ErFeZn2 [P-3m1, No. 164] | r²SCAN | V/N 17 A^3/atom
RuO2 (ruthenium oxide) [P2_1/m, No. 11] | r²SCAN | V/N 12 A^3/atom [experiment: RuO2 (P42/mnm): volume = 10.45 Å³/atom (diffraction)]